DFT results

crystal & symmetry & system & expt. & functional & calculated band-gap energy [eV] \\
\hline
cubic Mn3As & Pm-3n & - & - & HISS & 0.00 \\
tetragonal La8AsP3Sb4 & I4/mmm & - & - & HSE06 & 0.00 \\
tetragonal Ca3Ag2Ga & P4/mmm & biaxial ε∥ = -1%, (100) plane & - & HSE06 & 0.00 \\
Cu2AlBS4 & P1 & - & - & PBEsol & 0.82 \\
double perovskite Ba2LuRuO6 & - & initially in the Fm-3m phase & - & r2SCAN & 0.80 \\
orthorhombic WPd2Cu & Fmmm & - & - & r2SCAN & 0.00 \\
Cs2KHS2O8 & C2/m & on the lattice of Cs2KHSe2O8 & - & evGW0@r²SCAN & 8.31 \\
orthorhombic BaSr3Hf4O12 & Amm2 & - & - & SG4 & 3.93 \\
monoclinic Nb2SnSe6 & C2/m & - & - & rVV10 & 0.00 \\
monoclinic Cs2PbZn2S4 & C2/m & - & - & revPBE0 & 3.10 \\
BiTaO4 & Cmcm & - & BiTaO4 (P-1): band gap 3.06 eV (powder, UV-vis diffuse reflectance) & LDA & 2.29 \\
Mg2C3 & Pnnm & at 12 GPa & - & mTASK & 2.55 \\
triclinic Ru2P2SeS & P-1 & P-1 ordered phase, 64% dissimilar pairs & - & HSE06 & 1.14 \\
tetragonal Mn2AgSnS4 & I-42m & - & - & v2-sregTM & 0.00 \\
monoclinic C2N4O4S3 & C2/c & - & - & rVV10 & 1.54 \\
monoclinic Ti4PtS10 & C2/m & biaxial ε∥ = +2%, (001) plane & - & r²SCAN+rVV10 & 0.39 \\
scheelite-type KTcO4 & I41/a & biaxial ε∥ = +0.8%, (001) plane & - & LDA & 3.41 \\
trigonal Li2Ta2SeTe3 & P3m1 & external pressure of 4 GPa & - & WC & 0.56 \\
alpha-B2O3 & P3121 & +3% uniaxial strain parallel to [0001] & unstrained B2O3 (α, hexagonal, P3121): band gap 9.0 eV & GLLB-SC & 10.88 \\
orthorhombic Co2AgRu4 & Imm2 & - & - & r²SCAN-L & 0.00 \\
monoclinic Pb4Cd2Se3Te3 & Cm & external pressure of 4.5 GPa & - & TM & 0.33 \\
monoclinic YSc2AlN4 & C2/m & ε_biax = +2% in the (010) plane, all other strains zero & - & SCAN & 0.85 \\
trigonal PoBiBr & P3m1 & +2% uniaxial strain parallel to [11-20] & - & LDA & 0.60 \\
orthorhombic AgSbSe & Pnma & -1.6% uniaxial strain parallel to [001] & - & SG4 & 0.00 \\